Computed values

Experiment gives C (Fd-3m) a smallest direct gap of 7.0 eV (diamond, approximate, optical spectrum threshold). GW (G0W0@PBE) predicts that C (Fd-3m) has a theoretical smallest direct gap of 7.326 eV. Measurements on unstrained AlAg (R-3m) find a volume of 17.18 Å³/atom (diffraction). PBE predicts that monoclinic AlAg (C2/m, No. 12) (ε_biax = +1% in the (100) plane) has a volume of 17.0 Å³/atom. HSE06@PBE gives trigonal B3AsSb2 (P3m1, No. 156) a theoretical band gap of 1.15 eV. PBE+D3(BJ) predicts that trigonal ordered Hf0.5Zr0.5O2 (P-3m1, No. 164) (applied [1-100]–[11-20] shear of +2.25%) has an energy relative to the unstrained cell of 3.057 meV/atom and a shear stress of 3.099 GPa. PBE predicts that an atomically thin sheet of GaSbSTe2 has a density of states within about 0.2 eV of the Fermi level of 0.329 states/eV per atom. As measured, NiAl (Pm-3m) has a volume of 11.96 Å³/atom (diffraction). PET-OMat-S (machine-learned potential) gives NiAl (R-3m) a volume of 12.6 Å³/atom. vdW-DF-C09 gives an atomically thin sheet of ZrSnSSe3 (uniaxial Δa/a0 = +3.6%, with a the shortest lattice vector) a uniaxial stress, positive in tension of 1.638 N/m. r²SCAN gives orthorhombic Pb3ZrSn2O9 (Pmm2, No. 25) a mean electron effective mass of 0.41 m_e. PET-MAD-S 1.6+D3(BJ) (machine-learned potential) predicts that hexagonal ordered GaTe0.5Se0.5 (P63mc, No. 186) (ε_biax = +3% in the (0001) plane) has a lowest optical phonon at the zone centre (negative if imaginary) of 18.49 cm⁻¹. LDA (VWN) gives hexagonal WNb3S8 (P-6m2, No. 187) ((0001)-plane biaxial strain: +2%, cell clamped out of plane) (remark: doubtful) a density of states within about 0.4 eV of the Fermi level of 0.529 states/eV per atom. MACE-MPA-0 (machine-learned potential) predicts that monoclinic InAlS3 (C2/m, No. 12) has a volume of 21.5 Å³/atom. PBE gives orthorhombic InAl3P2As2 (Pmm2, No. 25) (ε_[100] = -1.6%, uniaxial) a mean electron effective mass of 0.31 m_e. GW (G0W0@PBE) gives matlockite-type SrFBr (P4/nmm, No. 129) a theoretical band gap of 7.64 eV. SevenNet-l3i5 (machine-learned potential) predicts that monoclinic Na2GaAlO4 (C2/m, No. 12) has a volume of 10.2 Å³/atom. As measured, Cu (Fm-3m) has a shear modulus of 45 GPa (fcc), a Young's modulus of 117 GPa (bulk material), a C11 of 168.4 GPa (cubic, single crystal, 298 K), a C12 of 122.5 GPa (fcc, single crystal, listed beside 0 K calculations) and a C44 of 75.7 GPa (fcc). SevenNet-0 (machine-learned potential) gives Cu (Fm-3m) a shear modulus (Hill average) of 37.85 GPa, a Young's modulus (Hill average) of 104.4 GPa, an elastic constant C11 of 175.8 GPa, an elastic constant C12 of 126.6 GPa and an elastic constant C44 of 50.50 GPa. PET-OMat-S+D3(BJ) (machine-learned potential) predicts that monoclinic In3P2As (Cm, No. 8) ((001)-plane biaxial strain: -3%, cell clamped out of plane) has an energy relative to the unstrained cell of 22.58 meV/atom and a mean in-plane stress, positive in tension of -4.856 GPa. LDA gives orthorhombic Ba2GeO4 (Pnma, No. 62) (pressurized to 6 GPa) a theoretical band gap of 4.50 eV. PET-OMat-S (machine-learned potential) gives cubic TiMoRe2 (Fm-3m, No. 225) a volume of 15.3 Å³/atom. rev-vdW-DF2 gives monoclinic SiPSe3 (C2/m, No. 12) a mean distance from the Si site to its 6 nearest neighbours of 2.543 Å. PBE+D3(BJ) predicts that trigonal MoNbS2Se2 (P3m1, No. 156) (with the lattice vectors of MoReS2Se2) has a mean distance to the nearest neighbour of 2.456 Å and a mean distance from the Nb site to its 6 nearest neighbours of 2.498 Å. PET-OMat-S (machine-learned potential) predicts that monoclinic Al2Ga2SiO8 (C2/m, No. 12) (ε_[100] = -0.8%, uniaxial) has an energy relative to the unstrained cell of 0.332 meV/atom and a uniaxial stress, positive in tension of -1.306 GPa. revPBE predicts that orthorhombic NiCoB (Fmmm, No. 69) (remark: doubtful: it includes the strain energy of another functional's geometry) has a formation energy of -0.24 eV/atom. PET-MAD-S 1.6 (machine-learned potential) gives rhombohedral InBAsSb (R3m, No. 160) an elastic constant C11 of 135.3 GPa, an elastic constant C12 of 57.09 GPa, an elastic constant C13 of 7.31 GPa, an elastic constant C33 of 66.39 GPa and an elastic constant C44 of -4.64 GPa. MACE-MPA-0 (machine-learned potential) gives B20 MnSi (P213, No. 198) (ε_biax = -0.8% in the (001) plane) an energy relative to the unstrained cell of 1.823 meV/atom and a mean in-plane stress, positive in tension of -3.123 GPa. PBE0@PBE predicts that monoclinic ZnGa6SiN8 (Pm, No. 6) (pressurized to 3 GPa) has a theoretical band gap of 3.95 eV. MACE-MPA-0 (machine-learned potential) predicts that rhombohedral Bi2RuFeO6 (R3, No. 146) (remark: doubtful: the cell's symmetry or starting geometry may have kept it from a lower structure) has a shear modulus (Hill average) of 39.89 GPa, a Young's modulus (Hill average) of 105.9 GPa, an elastic constant C11 of 172.4 GPa, an elastic constant C12 of 101.3 GPa, an elastic constant C13 of 69.46 GPa and an elastic constant C33 of 122.8 GPa. r²SCAN gives rhombohedral Ni2HfTiO6 (R3, No. 146) (ε_biax = -0.8% in the (0001) plane) a lattice constant a of 5.120 Å, a lattice constant c of 13.86 Å, a density of 6.959 g/cm³, a mean distance to the nearest neighbour of 1.959 Å, a shortest distance from Ni to its first shell of neighbours of 2.018 Å and a longest distance from Ni to its first shell of neighbours of 2.128 Å. PBE gives Cs2AuTlI6 (P4/mmm) a volume of 45.5 Å³/atom. r²SCAN gives rhombohedral SbFeAl2O6 (R3, No. 146) a net magnetic moment of 0.00 μB/atom. MACE-MPA-0 (machine-learned potential) predicts that tetragonal SrSnTi2Se6 (P4/mmm, No. 123) (remark: without LO-TO splitting) has a highest zone-center phonon frequency of 219 cm-1. LDA predicts that orthorhombic NiW (Pmm2, No. 25) (ε_biax = -1.5% in the (001) plane) has a density of states within about 0.2 eV of the Fermi level of 0.906 states/eV per atom. PBE gives LaNbSe4 (I41/a) (-3% biaxial strain in the (001) plane) a lattice constant a of 6.544 Å, a lattice constant c of 15.86 Å, a density of 5.356 g/cm³, a mean distance to the nearest neighbour of 2.520 Å, a shortest distance from Nb to its first shell of neighbours of 2.414 Å and a longest distance from Nb to its first shell of neighbours of 2.414 Å.